Computed values

Ta4SnC2As (P-6m2) by CHGNet 0.3.0 (machine-learned potential) → volume per atom 15.2 Å³/atom
Zn2Sb2O7 (C2/m), -1.2% uniaxial deformation along [001] by HSE06 → volume per atom 14.5 Å³/atom
V5Al4 (I4/mmm) by PET-OMat-S (machine-learned potential) → volume per atom 14.3 Å³/atom
PbZrS3 (Pm-3m) by MACE-MPA-0 (machine-learned potential) → formation energy per atom -0.88 eV per atom
Ag3PS4 (I-42m), -2% equibiaxial strain in (001) by HSE06 → calculated minimum direct band gap 2.590 eV, ΔE vs. the undeformed cell 2.908 meV per atom, mean in-plane stress σ∥ (positive = tensile) -1.042 GPa; vs experimental value: unstrained Ag3PS4 (Pmn21): band gap = 2.43 eV (powder, diffuse reflectance)
Cr2GaC MAX phase (P6_3/mmc), +3% uniaxial deformation along [0001] by PET-OMat-S (machine-learned potential) → volume per atom 11.3 Å³/atom
C3H3BrN2O3 (P2_1/m), external pressure of 6 GPa by CAM-B3LYP → calculated minimum direct band gap 6.781 eV
C18H12CuS12 (P-1) by PBEsol+D3(BJ) → density of states within about 0.4 eV of the Fermi energy 0.139 states/eV per atom
HfZrVTe6 (Cm) by BEEF-vdW → density of states within about 0.2 eV of the Fermi energy 0.573 states/eV per atom, spin polarisation in the vicinity of the Fermi level 62.73 %, maximum local spin moment 1.666 μB
Ta2Fe3Al (P4/mmm) by PBEsol → volume per atom 13.2 Å³/atom
Ga2GeTe4 (I-4m2) by PET-OMAD-S (machine-learned potential) → volume per atom 26.6 Å³/atom
LiTlTe2 (I-42d) by PBEsol → average electron effective mass 0.14 m_e